At the r2SCAN level, tungsten silicide (WSi$_{2}$) (Pnma, #62) shows a density of states within about 0.4 eV of the Fermi level of 0.093 states/eV per atom.
At the r2SCAN level, MnRuIrGa (R3m, #160) shows a net magnetic moment of 0.00 μB/atom.
Experiment gives unstrained Cr2N (P-31m) a density of 6.51 g/cm³ (X-ray density). Experiment gives unstrained Cr2N (hexagonal, P-31m) a = 4.76, c = 4.438 Å. At the r2SCAN level, hexagonal chromium heminitride (+3% uniaxial strain parallel to [1$\bar{1}$00]) shows a lattice constant a of 4.868 Å, a lattice constant c of 4.314 Å, a density of 6.750 g/cm³, a mean distance to the nearest neighbour of 1.918 Å, a shortest distance from Cr to its first shell of neighbours of 1.907 Å and a longest distance from Cr to its first shell of neighbours of 1.956 Å.
Experiment gives SnS (orthorhombic, Pnma) a density of 5.08 g/cm³. At the PBEsol level, stannous sulfide (SnS) (P$\bar{6}$m2, #187) shows a density of 5.407 g/cm³, a mean distance to the nearest neighbour of 2.876 Å, a lattice constant a of 3.771 Å, a lattice constant c of 3.759 Å and a mean distance from the Sn site to its 6 nearest neighbours of 2.876 Å.
According to PBEsol+DMFT, MnFe$_{3}$Al$_{2}$ (Cmmm, #65) has a largest lasting moment of a d shell in the paramagnet of 2.027 μB and a largest instantaneous moment of a d shell of 2.647 μB.
According to rMGGAC, HfRu$_{2}$Cu (P4/mmm, #123) (at p = 12 GPa) (remark: doubtful: the run may have ended in a false, metastable or unconverged electronic or spin state) has a density of states within about 0.2 eV of the Fermi level of 0.967 states/eV per atom and a mean Fermi velocity of 3.858 10⁵ m/s.
At the PBEsol level, sodium hexafluorohafnate(IV) (Na$_{2}$HfF$_{6}$) (Immm, #71) shows an elastic Debye temperature of 342.2 K.
According to r2SCAN, Co$_{3}$GaAl$_{2}$ (I4/mmm, #139) (I4/mmm-type order, 67% pairs of dissimilar atoms) has a density of states within about 0.4 eV of the Fermi level of 0.498 states/eV per atom and an energy relative to the P4/mmm order of 0.730 meV/atom.
When unstrained InSb (F-43m) is measured, the volume is 33.98 Å³/atom (diffraction). According to PET-MAD-S 1.6 (machine-learned potential), indium monoantimonide (InSb) (Cmcm, #63) (under biaxial strain of +1% in the (010) plane) (remark: doubtful) has a volume of 28.6 Å³/atom.
According to HSE06, MnPt$_{2}$Pd$_{8}$ (C2/m, #12) (spin polarization neglected) has a theoretical band gap of 0.00 eV.
At the rev-vdW-DF2 level, MgAl$_{2}$GeO$_{6}$ (P$\bar{3}$m1, #164) (under biaxial strain of -1.6% in the (0001) plane) (remark: doubtful: the gap is so narrow that the bands may be crossed or inverted) shows a theoretical band gap of 0.10 eV.
At the r2SCAN level, CrTa$_{4}$NbGe$_{6}$ (P2/m, #10) shows a mean distance from the Ge site to its 6 nearest neighbours of 2.610 Å.
According to optB86b-vdW, Sc$_{3}$Co$_{2}$Al$_{4}$ (P$\bar{6}$, #174) (collinear AFM, moments changing sign from one (0001) plane to the next) has a net magnetic moment of 0.06 μB/atom.
At the EV93 level, InSbSe$_{4}$ (P$\bar{1}$, #2) shows a density of states within about 0.4 eV of the Fermi level of 0.379 states/eV per atom.
According to LDA, Sc$_{2}$Ir$_{2}$Zn (Immm, #71) has a density of states within about 0.2 eV of the Fermi level of 0.532 states/eV per atom.
According to LDA, WNi$_{7}$ (P$\bar{6}$m2, #187) has a density of states within about 0.2 eV of the Fermi level of 1.027 states/eV per atom.